Computed values

BaNiS$_2$ [P4/nmm, no. 129] (+2% uniaxial deformation along [110], cell otherwise fixed) was studied in DFT-PBEsol, where its density of states within about 0.2 eV of the Fermi level equals 0.511 states/eV per atom, its energy relative to the unstrained cell equals 3.700 meV/atom and its uniaxial stress, positive in tension equals 2.948 GPa. Within DFT-PBE, AuInS$_2$ [P3m1, no. 156] (remark: doubtful) is found to have a mean Fermi velocity of 3.907 10⁵ m/s. Within DFT-PBEsol, Sr$_2$RuNbO$_6$ [C2/m, no. 12] is found to have a net magnetic moment of 0.1 μB per atom. Cs$_2$CuInCl$_6$ [Fm$\bar{3}$m, no. 225] was studied in DFT-PBE (remark: doubtful), where its density of states within about 0.2 eV of the Fermi level equals 0.088 states/eV per atom. GeSi$_2$N$_4$ [Pm, no. 6] (uniaxially strained by -3% along [010]) was studied in DFT-PBEsol, where its longest distance from Si to its first shell of neighbours equals 1.756 Å and its mean transverse strain equals 0.581 %. A sheet of InOCl (+2.4% in-plane biaxial strain) was studied in DFT-HSE06, where its electron affinity equals 5.0 eV. Within DFT-r2SCAN, LiAg2Al [P4/mmm] (P4/mmm order with 67% unlike pairs) is found to have a volume of 15 Å³ per atom. Experimentally, LiAg2Al (Fm-3m) has a volume of 15.74 Å³/atom (diffraction). Within PBE+U, Hg$_2$NiF$_6$ [P4$_2$/mnm, no. 136] is found to have a formation energy of -1.9 eV per atom. Within DFT-PBEsol, Ba$_2$Bi$_2$O$_2$Se$_3$ [C2/m, no. 12] (uniaxially strained by +1.5% along [010]) is found to have a volume of 26 Å³ per atom. As measured, unstrained Ba2Bi2O2Se3 (P21/c) has a volume of 26.45 Å³/atom (295 K, diffraction). Sn$_2$CO$_6$ [C222, no. 21] was studied in DFT (LDA), where its mean electron effective mass equals 0.43 electron masses. CsLaTe$_2$ [R$\bar{3}$m, no. 166] was studied in DFT (LDA), where its lowest optical phonon at the zone centre (negative if imaginary) equals 56.90 cm⁻¹. ordered PbS$_{0.5}$Se$_{0.5}$ [P$\bar{4}$m2, no. 115] was studied in DFT (LDA) (remark: without LO-TO splitting), where its highest zone-center phonon frequency equals 194 cm⁻¹. Within DFT-r2SCAN, Tl$_2$Pb$_2$CrO$_6$ [I4/mmm, no. 139] (remark: doubtful: it includes the strain energy of another functional's geometry) is found to have a formation energy of -1.1 eV per atom. CoPtCu$_2$ [Pmmm, no. 47] was studied in MACE-MPA-0 (machine-learned potential), where its shear modulus (Hill average) equals 60.28 GPa, its Young's modulus (Hill average) equals 161.5 GPa, its Poisson's ratio (Hill average) equals 0.340, its longitudinal speed of sound in a polycrystal equals 4.489 km/s, its transverse speed of sound in a polycrystal equals 2.211 km/s and its elastic Debye temperature equals 315.7 K. rhombohedral LuYAl2O6 [R32] was studied in LAK, where its volume equals 10 Å³ per atom. YBi$_2$FeO$_6$ [R3, no. 146] was studied in PET-OMat-S (machine-learned potential), where its lowest optical phonon at the zone centre (negative if imaginary) equals 74.56 cm⁻¹.